First-principles data

1. NiPt (No. 123), constrained to the NiFe lattice: RPBE magnetic moment 0.4 μB per atom; vs experiment: unstrained Ni0.5Pt0.5 (alloy, Fm-3m): saturation moment per atom 0.22 μB (average moment per atom)
2. α-SnSe, uniaxial ε_[010] = +2.25%, ε⊥ = 0: GW (G0W0@PBE) theoretical minimum direct band gap 1.087 eV; vs experiment: unstrained SnSe (orthorhombic (GeS-type, Pnma)): smallest direct gap 1.07 eV (single crystal, 20 K, photoreflectance)